DFT results

fcc Li / PBE / cell volume per atom: 20.2 Å^3/atom; vs experiment: volume 21.35 Å³/atom (diffraction)
Zr2As2S (P-3m1) / PET-MAD-S 1.6 (machine-learned potential) / cell volume per atom: 22.1 Å^3/atom
BaV2H2 (P-3m1) / PBEsol / cell volume per atom: 15.7 Å^3/atom
CsCl-type ScRu / PBEsol / cell volume per atom: 15.9 Å^3/atom; vs experiment: volume 16.43 Å³/atom (diffraction)
fluorite-type PtSn2 / LAK / cell volume per atom: 23.4 Å^3/atom; vs experiment: volume 22.19 Å³/atom (diffraction)
Ni3In2S2 shandite / r²SCAN / cell volume per atom: 16.1 Å^3/atom
hcp Hf (P63/mmc) / r²SCAN / cell volume per atom: 22.5 Å^3/atom; vs experiment: volume 22.38 Å³/atom (diffraction)
rock-salt SrSe (Fm-3m), -2.4% biaxial strain in the (001) plane / PET-OMat-S (machine-learned potential) / cell volume per atom: 30.1 Å^3/atom; vs experiment: unstrained SrSe (Fm-3m): volume 30.23 Å³/atom (diffraction)
CaMg2As2 (P-3m1), +1.5% biaxial strain in the (0001) plane / PET-MAD-S 1.6 (machine-learned potential) / cell volume per atom: 23.8 Å^3/atom; vs experiment: unstrained CaMg2As2 (P-3m1): volume 23.26 Å³/atom (diffraction)
MoGeC2 (R3m) / r²SCAN / cell volume per atom: 12.5 Å^3/atom
L12 ScAl3 / PBEsol / cell volume per atom: 16.9 Å^3/atom
Ca3Ga3SnGe2H3 (R3) / PBE / cell volume per atom: 18.9 Å^3/atom
CoNiSi2 (P4/mmm) / PBEsol / cell volume per atom: 10.6 Å^3/atom
Pt2Ga3 (P-3m1), +1.5% biaxial strain in the (0001) plane / PET-MAD-S 1.6 (machine-learned potential) / cell volume per atom: 16.6 Å^3/atom; vs experiment: unstrained Pt2Ga3 (P-3m1): volume 15.95 Å³/atom (diffraction)
Sc2GaN3 (I4/mmm) / TPSS / cell volume per atom: 11.0 Å^3/atom
RuPdSi2 (P4/mmm) / PBEsol / cell volume per atom: 13.1 Å^3/atom
HfNbCN (P3m1) / PBE / cell volume per atom: 11.5 Å^3/atom
wurtzite HgSe (P63mc) / PBE+D3 / cell volume per atom: 29.7 Å^3/atom; vs experiment: HgSe (F-43m): volume 27.98 Å³/atom (diffraction)
antifluorite Rb2Se (Fm-3m), at 2 GPa / PBEsol / cell volume per atom: 37.8 Å^3/atom; vs experiment: Rb2Se (Fm-3m) at ambient pressure: volume 42.97 Å³/atom (diffraction)
hexagonal close-packed Sr / CHGNet 0.3.0 (machine-learned potential) / cell volume per atom: 54.8 Å^3/atom; vs experiment: Sr (Fm-3m): volume 56.32 Å³/atom (diffraction)
B2 InRh / LDA / cell volume per atom: 15.9 Å^3/atom; vs experiment: volume 16.32 Å³/atom (diffraction)
Pt / PBE / cell volume per atom: 15.6 Å^3/atom; vs experiment: volume 15.09 Å³/atom (diffraction)
zinc-blende BeSe (F-43m), at 20 GPa / GFN1-xTB (tight binding) / cell volume per atom: 14.5 Å^3/atom
Zr2TaSbN4 (P-6m2) / MACE-MPA-0 (machine-learned potential) / cell volume per atom: 13.4 Å^3/atom